With r²SCAN+D3(BJ), we obtain for CaCdSn4Cu2O8 (space group I4mm) an E_form of -1.35 eV per atom.
With SevenNet-l3i5 (machine-learned potential), we obtain for AgTcO4 (space group I41/a) an E_form of -1.07 eV per atom.
Calculations on VMoCo3Ni (space group C2) with revPBE (remark: doubtful) yield an E_form of -0.02 eV per atom.
With LDA, we obtain for CsRbPtI6 (space group F-43m) an E_form of -1.18 eV per atom.
Calculations on VTaC2 (space group P-6) with PET-OMAD-S (machine-learned potential) yield an E_form of -0.06 eV per atom.
With LAK, we obtain for InSbSeTe2 (space group Imm2) (remark: doubtful: it includes the strain energy of another functional's geometry) an E_form of -0.05 eV per atom.
Calculations on Na2Li2Se3S (space group P3m1) with PBE+D3(BJ) (remark: doubtful: it includes the strain energy of another functional's geometry) yield an E_form of -0.87 eV per atom.
Calculations on TiMoC (space group P3m1) with PET-OMAD-S (machine-learned potential) yield an E_form of -0.55 eV per atom.
With SCAN, we obtain for NaNbO3 (space group C2/c) (remark: doubtful: it includes the strain energy of another functional's geometry) an E_form of -2.62 eV per atom. In experiments on NaNbO3 (orthorhombic, Pbcm), the formation enthalpy is -1287 kJ/mol, or -2.668 eV/atom (298 K).
With optB86b-vdW, we obtain for TaTi3O8 (space group Pmmm) (remark: doubtful: it includes the strain energy of another functional's geometry) an E_form of -3.17 eV per atom.
With PBE, we obtain for K3ScV2O8 (space group P-3m1) an E_form of -2.59 eV per atom.
Calculations on W3MoSe6Te2 (space group Pm) with PBE (remark: doubtful: it includes the strain energy of another functional's geometry) yield an E_form of -0.43 eV per atom.
Calculations on a two-dimensional (2D) nanosheet of MoSTe (space group P63mc) (1L) with LDA (remark: doubtful: it includes the strain energy of another functional's geometry) yield an E_form of -0.59 eV per atom.
With PBEsol, we obtain for PtNiSi2 (space group Pmc21) (remark: doubtful: it includes the strain energy of another functional's geometry) an E_form of -0.64 eV per atom.
Calculations on PdAu (space group R-3m) with PBEsol yield an E_form of -0.06 eV per atom.
Calculations on LiSbSe2 (space group P4/nmm) with PBE+D3 yield an E_form of -0.65 eV per atom.
Calculations on IrRh2Al3 (space group C2/m) with PBEsol yield an E_form of -1.05 eV per atom.
With PBE, we obtain for Hf2NbTaTiC5 (space group Imm2) (remark: doubtful: it includes the strain energy of another functional's geometry) an E_form of -0.86 eV per atom.
With LDA, we obtain for a sheet of Ga2TeSe (space group Cm) (1 layer) (remark: doubtful: it includes the strain energy of another functional's geometry) an E_form of -0.37 eV per atom.
Calculations on HfSi (space group P63/mmc) with PET-OMat-S (machine-learned potential) yield an E_form of -0.43 eV per atom. Experiment gives HfSi (Pnma) a formation enthalpy of -142 kJ/mol, or -0.737 eV/atom (298 K).
Calculations on a two-dimensional (2D) nanosheet of PdNb2O3S3 (space group Cm) (1L) with PBE+D3(BJ) yield an E_form of -1.31 eV per atom.
With PBE+D3, we obtain for Al3PAs2 (space group I-4m2) (remark: doubtful: it includes the strain energy of another functional's geometry) an E_form of -0.53 eV per atom.
Calculations on HfSiO4 (space group I-4m2) with PBE yield an E_form of -2.93 eV per atom. Experimentally, HfSiO4 (I41/amd) has a formation enthalpy of -2050 kJ/mol, or -3.542 eV/atom (powder, 298 K, drop solution calorimetry).
Calculations on BaZnAsF (space group P4/nmm) with LDA (remark: doubtful: it includes the strain energy of another functional's geometry) yield an E_form of -1.97 eV per atom.